Calculated properties

At the SevenNet-0 (machine-learned potential) level, Sc$_{2}$H$_{3}$P$_{3}$O$_{9}$ (P6$_{3}$/m) shows an average volume per atom of 14.5 Å3/atom. Measurements on it find a volume of 13.52 Å³/atom (293 K, diffraction).